DFT results

- Sn3Si2C3 [Amm2], at 3 GPa: PET-OMAD-S (machine-learned potential) mean atomic volume 17.0 Å^3/atom
- Cd1 O2 Sn1 [P2₁/m]: r²SCAN+rVV10 mean atomic volume 16.7 Å^3/atom
- As4 In5 P1 [I4̄m2]: PET-MAD-S 1.6 (machine-learned potential) mean atomic volume 27.9 Å^3/atom
- RbLaOSe [Pmm2]: MACE-MPA-0 (machine-learned potential) mean atomic volume 33.0 Å^3/atom
- zinc-blende ZnTe: DFT (PBE) mean atomic volume 29.3 Å^3/atom; vs measured: volume 28.08 Å³/atom (diffraction)
- Ge1 Ru2 Si1 [P4/mmm]: DFT (PBEsol) mean atomic volume 12.9 Å^3/atom
- ScIn2AlO6 [R3], -1.2% biaxial strain in the (0001) plane: MACE-MPA-0+D3(BJ) (machine-learned potential) mean atomic volume 11.3 Å^3/atom
- Nb1 O6 Ru1 Sr2 [I4/m], -0.75% (001) biaxial strain: MACE-MPA-0 (machine-learned potential) mean atomic volume 13.0 Å^3/atom